Crystal	Space group	System	Functional	Remark	Result	experiment
Pd2NiZn	Fm-3m	point defect Au_Pd, 1 in every 16 substituted	r2SCAN	doubtful: the cells may be in different spin or electronic states, so their differences needn't come from the stated change	lattice constant a 5.999 Å; change in volume per atom 0.852 %	-
NiAgCu12Ge2	Imm2	-	r2SCAN	-	density of states within about 0.4 eV of the Fermi level 0.322 states/eV per atom; energy of mixing from AgCu6Ge and NiCu6Ge in the P-6m2 structure 0.160 meV/atom	-
bismuth orthoniobate	P-1	point defect Lu_Bi (6-fold site), 1 in every 4 substituted	HSE06	-	calculated widest gap near the Fermi level 3.851 eV; calculated gap between filled and empty levels 3.851 eV	BiNbO4 (P-1): optical gap 3.36 eV (at an unstated temperature, by diffuse reflectance, on a polycrystal)
LaIrZn	-	(11-20) film, ~11 Å thick	HSE03	doubtful: this k-mesh is coarse for a metal	work function 3.32 eV	-
YInCu2Sn2S6	C2	-	MACE-MPA-0 (machine-learned potential)	-	shear modulus (Hill average) 15.04 GPa; Young's modulus (Hill average) 38.70 GPa; highest zone-centre vibration of the computed cell 277.3 cm⁻¹; energy of mixing from YCuSnS3 and InCuSnS3 in the Ama2 structure -1.283 meV/atom; Poisson's ratio (Hill average) 0.286; longitudinal speed of sound in a polycrystal 3.244 km/s	-
(10-11)-oriented Na2ThAs2 surface	P-3m1	t_film = 10.3 Å	r2SCAN+SOC	-	electron affinity 4.28 eV	-
VFePt2	P4/mmm	neutral vanadium-on-Fe antisite, supercell size: 32 atoms	r2SCAN	doubtful	mean outward shift of the defect site's first shell of neighbours 0.016 Å; largest shift of a host atom 0.026 Å	-
Pd7AlGe2	I4/mmm	-	HISS	-	calculated band gap 0.00 eV	-